Simulation summary

Q: What does r2SCAN meta-GGA give for CuAg5 [Cmmm]?
A: The ρ is 10.20 g/cm³, the decomposition energy ΔE_d (compound minus competing phases) is 64 meV per atom, the cohesive energy E_c is 2.98 eV atom⁻¹ and the total DOS at the Fermi energy is 0.27 per eV per atom.

Q: What does r2SCAN meta-GGA give for the (100) facet of Li3In17N18 [Cm]?
A: The surface energy is 1.4 J/m².

Q: What does r2SCAN meta-GGA give for Ta5Sb4 [I4/m]?
A: The shear modulus G is 58 GPa and the tensile modulus is 148 GPa.

Task: estimate the r2SCAN meta-GGA result for the (01-11) facet of ScInAl2O6 [P-3m1] (remark: may be polar).
Answer: surface energy 2.2 J/m²

Task: estimate the r2SCAN meta-GGA result for Ta12Sb3Se2 [Cmmm] (remark: the magnetic order is undecided).
Answer: net spin moment 0.0 μB/atom

Q: What does r2SCAN meta-GGA give for Cs6K2BaTi2O9 [P-1]?
A: The ρ is 4.39 g/cm³ and the cohesive energy E_c is 4.38 eV atom⁻¹.

Task: estimate the r2SCAN meta-GGA result for BiB3O6 [Pca21].
Answer: bulk elastic modulus 148 GPa
When BiB3O6 (C2) is measured, the bulk modulus is 38 GPa (high-pressure powder XRD).

Q: What does the study of doping limits (r2SCAN, against HSE06's band edges) give for Cu3PSe4 [I-42m]?
A: The p-type doping limit above the VBM is -0.98 eV and the depth of the n-type pinning level below the bottom of the conduction band is 0.50 eV.

Task: estimate the r2SCAN meta-GGA result for the (01-18) facet of Ta4GeC3 [R-3m].
Answer: surface energy 1.5 J/m²

Q: What does r2SCAN+rVV10 give for Ta9S [P4/nmm]?
A: The cell volume per atom is 18 Å³ per atom.

Task: estimate the r2SCAN+rVV10 result for the (01-12) facet of skutterudite Sn3Ir2Se3 [R-3] (remark: may be polar).
Answer: surface energy 1.3 J/m²

Q: What does r2SCAN+rVV10 give for NpB6O12 [P1]?
A: The ΔE_f is -2.6 eV atom⁻¹.

Q: What does r2SCAN meta-GGA give for the (110) facet of γ-brass Cu5Zn8 (remark: on (110), O next to Cu and Zn, H to Zn)?
A: The energy barrier for H2O dissociation from the molecularly adsorbed state (r²SCAN) is 1.01 eV, the ΔE‡_diss from H2O(g) (r²SCAN) is 0.61 eV and the E_TS(H2O dissociation, r²SCAN) is 0.61 eV.

Task: estimate the HSE06 hybrid DFT result for KTa(BO3)2 [Pa-3].
Answer: calculated minimum direct energy gap 5.36 eV

Q: What does r2SCAN meta-GGA give for GeSi2 [Imma]?
A: The ρ is 3.40 g/cm³, the decomposition energy ΔE_d (compound minus competing phases) is 8 meV per atom and the cohesive energy E_c is 4.40 eV atom⁻¹.

Task: estimate the r2SCAN meta-GGA result for a neutral Ni-site vacancy (V_Ni) in NiPdAl2Si2 [P-4m2].
Answer: M_tot(with vacancy) − M_tot(pristine) 0.00 μ_B

Q: What does r2SCAN+rVV10 give for the (010) surface of SiTeSe [Cc]?
A: The surface energy is 0.6 J/m².

Task: estimate the HSE06 hybrid DFT result for BiGeSbO6 [P-31c].
Answer: ΔE_f -1.5 eV atom⁻¹

Task: estimate the r2SCAN+rVV10 result for the (010) facet of Ra3SnSi3Se [Cc].
Answer: surface energy 0.5 J/m²

Q: What does r2SCAN meta-GGA give for CuGaSi2As4 [I-42m]?
A: The ΔE_f is -0.2 eV atom⁻¹.

Q: What does r2SCAN meta-GGA give for Bi5As11O23 [P1]?
A: The ΔE_f is -1.3 eV atom⁻¹.

Task: estimate the r2SCAN meta-GGA result for B in an interstitial position (B_i) in Pt5Cd3 [P4/mmm].
Answer: E_bind (single B interstitial) 1.67 eV, ΔV_rel(B_i) 9.4 Å^3 and Δμ_tot of the cell upon incorporation of a single B atom 0.00 μ_B

Task: estimate the HSE06 hybrid DFT result for LiSiSe2 [P-1].
Answer: calculated minimum direct energy gap 2.94 eV and calculated electronic band gap E_g with SOC included 2.77 eV

Q: What does HSE06 hybrid DFT give for CuHg2Te2I [Cmc21]?
A: The calculated band-gap energy is 1.0 eV.